Computed values

Mg3Cu5 (C222) / PBE / calculated band-gap energy 0.00 eV
fluorite-type SrCl2 (Fm-3m), -2% biaxial strain in the (001) plane / HSE06+D3(BJ)-ATM / calculated band-gap energy 6.70 eV [measured: unstrained SrCl2 (Fm-3m): band gap = 7.5 eV (Cl K and L2)]
smithsonite (ZnCO3) (R-3c), +1.5% biaxial strain in the (0001) plane, other dimensions held / GLLB-SC / calculated band-gap energy 6.30 eV
CaMgGe (F-43m), -3% biaxial strain in the (111) plane, other dimensions held / WC / calculated band-gap energy 0.61 eV
TiSn3S5Se3 (Pm) / r²SCANh (remark: doubtful: the step to a band edge, which was taken from another method's bands, may not hold here) / calculated band-gap energy 0.24 eV
high quartz (SiO2), [1-100] axis strained by +1.5%, remaining dimensions unchanged / GLLB-SC / calculated band-gap energy 9.72 eV [measured: unstrained SiO2 (phase not stated): band gap = 8.8 eV]
Pt2PdNiGe4 (Pm) / SCAN / calculated band-gap energy 0.00 eV
CdZnSn2O6 (R3), uniaxial strain ∥ [11-20]: -1% / HSE06@PBE / calculated band-gap energy 2.97 eV
Ga4TeSeS2 (P3m1) / GW (G0W0 from PBEsol) / calculated band-gap energy 1.16 eV
BiSbSeTe2, sheet / PBE / calculated band-gap energy 0.71 eV
ZrVP2Cl2, nanosheet, using the ZrVAs2Cl2 cell parameters / AM05 / calculated band-gap energy 0.00 eV
CsKAgScCl6 (F-43m) / r2SCAN / calculated band-gap energy 3.58 eV
vacancy-ordered double perovskite Cs2SnCl6 (Fm-3m) / PBE0@PBE / calculated band-gap energy 4.81 eV [measured: band gap = 3.9 eV (vacancy-ordered double perovskite)]
AsSbSeTe2 (Cm) / HSE06 / calculated band-gap energy 0.22 eV
Mo2SSe3 (P3m1) / HSE06@PBE / calculated band-gap energy 1.12 eV
GeMnO3 (R-3) / LDA (remark: doubtful: the gap is so narrow that the bands may be crossed or inverted) / calculated band-gap energy 0.03 eV